Simulation summary

monoclinic Ge₃₀Sb₇ in P2/m, monoclinic was studied in r2SCAN+rVV10, where its E_f equals 0.06 eV atom⁻¹.
Within r2SCAN meta-GGA, orthorhombic MoB₂O₆ in Pmn2₁, orthorhombic is found to have an E_f of -2.29 eV atom⁻¹.
cubic Ag₇Te₄ in P4₃32, cubic was studied in r2SCAN+rVV10, where its E_f equals 0.00 eV atom⁻¹.
Experimentally, GaAsO4 (P3121) has a formation enthalpy of -240.6 kcal/mol (298 K). Within r2SCAN meta-GGA, tetragonal gallium arsenate in I-4, tetragonal is found to have an E_f of -1.61 eV atom⁻¹.
Within r2SCAN meta-GGA, monoclinic Ti₆ThCeO₁₆ in Cm, monoclinic is found to have an E_f of -3.40 eV atom⁻¹.
monoclinic GeSi₈ in P2₁/m, monoclinic was studied in r2SCAN+rVV10, where its E_f equals 0.04 eV atom⁻¹.
Within r2SCANh, triclinic Ga₁₄InSbO₂₄ in P1, triclinic is found to have an E_f of -2.00 eV atom⁻¹.
triclinic Cd₈Hg₂₂GdLiS₃₂ in P1, triclinic was studied in r2SCAN+rVV10, where its E_f equals -0.44 eV atom⁻¹.
CuBe in Pm-3m was studied in r2SCAN meta-GGA, where its E_f equals -0.12 eV atom⁻¹.
Ba2Pd3PtTl2In2 in Pm was studied in r2SCAN meta-GGA, where its E_f equals -0.60 eV atom⁻¹.
Within r2SCAN+rVV10, tetragonal Hg₃Ba₅O in P4/nmm, tetragonal is found to have an E_f of -1.01 eV atom⁻¹.
Experimentally, NbSi2 (P6222) has a formation enthalpy of -32.1 kcal/mol (298 K). orthorhombic niobium disilicide in Fddd, orthorhombic was studied in r2SCAN meta-GGA, where its E_f equals -0.52 eV atom⁻¹.
Sr2CaONF in Imm2 was studied in r2SCAN meta-GGA, where its E_f equals -2.40 eV atom⁻¹.
tetragonal Bi₂Ga₆Ir₄Rh₄Ba in P4/mmm, tetragonal was studied in r2SCAN meta-GGA, where its E_f equals -0.54 eV atom⁻¹.
Ge3Te2O12 in P-6 was studied in HSE06 hybrid DFT, where its E_f equals -1.18 eV atom⁻¹.
tetragonal Li₂RbCs₂Te₂ in I4/mmm, tetragonal was studied in r2SCAN+rVV10, where its E_f equals -1.04 eV atom⁻¹.
As measured, Ti2CeO6 (C2/m) has a formation enthalpy of -2949 kJ/mol (298 K, oxide melt drop solution calorimetry). brannerite Ti₂CeO₆ was studied in r2SCAN+rVV10, where its E_f equals -3.50 eV atom⁻¹.
Within r2SCAN meta-GGA, triclinic Ga₁₅V₄₇TiBC₁₆ in P1, triclinic is found to have an E_f of -0.49 eV atom⁻¹.
rhombohedral CoTe₃ in R-3, rhombohedral was studied in r2SCAN meta-GGA, where its E_f equals -0.02 eV atom⁻¹.
Within HSE06 hybrid DFT, BaSrCu2TeSeF2 in P4/nmm is found to have an E_f of -2.17 eV atom⁻¹.
rhombohedral Zn₅Ni₆As₂ in R-3m, rhombohedral was studied in r2SCAN meta-GGA, where its E_f equals -0.20 eV atom⁻¹.
Within r2SCAN+rVV10, triclinic Al₂Be₃ZnAg₂Te₈ in P1, triclinic is found to have an E_f of -0.42 eV atom⁻¹.
When LaAs (NaCl structure, Fm-3m) is measured, the formation enthalpy is -73 kcal/mol, or -1.58 eV/atom. LaAs in Pm-3m was studied in r2SCAN+rVV10, where its E_f equals -1.45 eV atom⁻¹.
Within r2SCAN meta-GGA, trigonal Co₆Cu₃LiO₁₂ in P-31m, trigonal is found to have an E_f of -1.21 eV atom⁻¹.
As measured, CdF2 (Fm-3m) has a formation enthalpy of -697.1 kJ/mol (298 K). fluorite cadmium fluoride was studied in r2SCAN meta-GGA, where its E_f equals -2.50 eV atom⁻¹.
In the lab, Li2HfO3 (monoclinic, C2/c) shows a formation enthalpy of -1774 kJ/mol (298 K). orthorhombic lithium hafnate in Cmmm, orthorhombic was studied in r2SCAN meta-GGA, where its E_f equals -3.00 eV atom⁻¹.
W3TeF16 in P1 was studied in r2SCAN+rVV10, where its E_f equals -2.69 eV atom⁻¹.
tetragonal BeZnO₂ in I-42d, tetragonal was studied in r2SCAN meta-GGA, where its E_f equals -2.26 eV atom⁻¹.
When Y2SiO5 (C2/c) is measured, the formation enthalpy is -2868 kJ/mol (high-temperature drop solution calorimetry). Within r2SCAN meta-GGA, monoclinic yttrium orthosilicate in P2₁/c, monoclinic is found to have an E_f of -3.64 eV atom⁻¹.
Experiment gives AlP (zinc blende, F-43m) a formation enthalpy of -167 kJ/mol (298 K). AlP in Pm-3n was studied in r2SCAN meta-GGA, where its E_f equals -0.54 eV atom⁻¹.
Within r2SCAN meta-GGA, MnTi4O10 in I41/a is found to have an E_f of -3.04 eV atom⁻¹.
hexagonal Sc₄N₃Br in P6₃/mmc, hexagonal was studied in r2SCAN meta-GGA, where its E_f equals -1.87 eV atom⁻¹.